Simulation summary

- delafossite LaCuO2 (R-3m), (11-20) surface, 7.7 Å film: HSE06 calculated smallest direct gap 3.494 eV
- TiSiC$_{2}$(10$\bar{1}$0) surface (P6$_{3}$mc, #186), 11.2-Å-thick slab: PBEsol calculated smallest direct gap 0.566 eV
- SrCaPBr(1 1 0) surface (P4/mmm, #123), 12.3-Å-thick slab: PBEsol calculated smallest direct gap 0.437 eV
- Pb$_{4}$CdSTe$_{4}$(11$\bar{2}$0) surface (R3m, #160), 8.8-Å-thick slab: HSE06 calculated smallest direct gap 1.751 eV
- Ga$_{2}$TeSe (Cm, #8), two-dimensional structure, 3 layers thick: r²SCAN+D3(BJ) calculated smallest direct gap 1.369 eV [measured: GaTe0.5Se0.5 (alloy, monoclinic, C2/m): band gap 1.8 eV (nanostructure, photoluminescence)]
- InGaN$_{2}$ (Pmn2$_{1}$, #31): PBE+D3(BJ) calculated smallest direct gap 0.321 eV [measured: In0.5Ga0.5N (alloy, wurtzite, P63mc): band gap 1.75 eV (film, 295 K, optical absorption)]
- MoSSe (P63mc), sheet, 2 layers: PBE+D3(BJ) calculated smallest direct gap 1.042 eV
- CdZnS$_{2}$(11$\bar{2}$0) surface (P3m1, #156), 5.9-Å-thick slab: PBE calculated smallest direct gap 2.227 eV
- CuPt-ordered GaAlAs$_{2}$(11$\bar{2}$0) surface, 4.1-Å-thick slab: HSE06@PBE calculated smallest direct gap 2.537 eV
- Zn$_{3}$SSe$_{2}$(10$\bar{1}$0) surface (P6$_{3}$mc, #186), 3.4-Å-thick slab: HSEsol calculated smallest direct gap 3.331 eV
- wurtzite ZnO(10$\bar{1}$0) surface, 11.2-Å-thick slab: HSE06@PBE calculated smallest direct gap 2.571 eV [measured: bulk ZnO (P63mc): band gap 3.4 eV (298 K)]
- HfTiO$_{4}$(1 0 0) surface (P$\bar{4}$2$_{1}$m, #113), 9.5-Å-thick slab: HSE06 calculated smallest direct gap 4.564 eV
- 2H-GaSb(11$\bar{2}$0) surface, 6.5-Å-thick slab: PBEsol calculated smallest direct gap 0.904 eV [measured: GaSb (P63mc): band gap 0.84 eV (nanostructure, monochromated valence EELS onset)]
- 2H-WTe$_{2}$ (P6$_{3}$/mmc, #194), two-dimensional structure, 2 layers thick: rSCAN calculated smallest direct gap 1.169 eV
- In$_{2}$CS(11$\bar{2}$0) surface (R3m, #160), 7.6-Å-thick slab: PBE calculated smallest direct gap 0.716 eV
- NaSrP(10$\bar{1}$0) surface (P$\bar{6}$2m, #189), 13.3-Å-thick slab: PBE calculated smallest direct gap 0.574 eV